Computed values

| Crystal | Symmetry | System | Functional | Remark | Result | measured |
|---|---|---|---|---|---|---|
| Pb2CGe | #115 | - | SevenNet-l3i5 (machine-learned potential) | - | elastic constant C44 14.82 GPa | - |
| barium | #225 | - | GGA-PBEsol | - | elastic constant C44 10.65 GPa; Poisson's ratio (Hill average) 0.268 | Ba (bcc, Im-3m): Poisson's ratio 0.28 |
| Ta3W3C4 | #156 | - | MACE-MPA-0 (machine-learned potential) | - | elastic constant C44 81.95 GPa | - |
| Li6ZnS4 | P63mc | - | PET-OMAD-S (machine-learned potential) | - | elastic constant C44 14.54 GPa; Poisson's ratio (Hill average) 0.353; longitudinal speed of sound in a polycrystal 5.025 km/s; transverse speed of sound in a polycrystal 2.394 km/s; elastic Debye temperature 319.6 K | - |
| NaLaBi | I4/mmm | - | MACE-MPA-0 (machine-learned potential) | - | elastic constant C44 11.95 GPa | - |
| ScInN2 | #141 | - | SevenNet-0+D3(BJ) (machine-learned potential) | - | elastic constant C44 100.1 GPa | - |
| NiPt | #123 | fixed NiFe cell | PET-OMat-S (machine-learned potential) | - | elastic constant C44 195.7 GPa; Poisson's ratio (Hill average) 0.353; longitudinal speed of sound in a polycrystal 6.251 km/s; transverse speed of sound in a polycrystal 2.980 km/s; elastic Debye temperature 446.1 K | - |
| tin dioxide | #155 | - | rigid-ion Morse (force field) | - | elastic constant C44 11.35 GPa; Poisson's ratio (Hill average) 0.387; longitudinal speed of sound in a polycrystal 3.727 km/s; transverse speed of sound in a polycrystal 1.601 km/s; elastic Debye temperature 175.3 K | SnO2 (P42/mnm): Poisson's ratio 0.29 (single crystal, Voigt-Reuss-Hill average of ultrasonic elastic constants), transverse speed of sound 3.81 km/s, Debye temperature 570 K; SnO2 (rutile, P42/mnm): longitudinal speed of sound 7.062 km/s (298 K, Hill average from single-crystal constants, ultrasonic pulse) |
| Ga2AlNAs2 | #119 | - | GGA-PBE | doubtful | elastic constant C44 54.27 GPa; Poisson's ratio (Hill average) 0.267; Vickers hardness (empirical estimate) 6.760 GPa; longitudinal speed of sound in a polycrystal 5.432 km/s; transverse speed of sound in a polycrystal 3.061 km/s; elastic Debye temperature 379.1 K | - |
| MgCd3 | #221 | - | GGA-PBE | - | elastic constant C44 5.30 GPa; Poisson's ratio (Hill average) 0.414; longitudinal speed of sound in a polycrystal 2.834 km/s; transverse speed of sound in a polycrystal 1.088 km/s; elastic Debye temperature 129.8 K | - |
| MnCo4Ni3 | P-4m2 | - | PET-OMat-S (machine-learned potential) | - | elastic constant C44 132.6 GPa; Poisson's ratio (Hill average) 0.277; longitudinal speed of sound in a polycrystal 5.728 km/s; transverse speed of sound in a polycrystal 3.179 km/s; elastic Debye temperature 473.1 K | - |
| TaTiMoP3 | #156 | - | PET-OMat-S (machine-learned potential) | - | elastic constant C44 161.2 GPa; Poisson's ratio (Hill average) 0.240; longitudinal speed of sound in a polycrystal 6.481 km/s; transverse speed of sound in a polycrystal 3.792 km/s; elastic Debye temperature 505.2 K | - |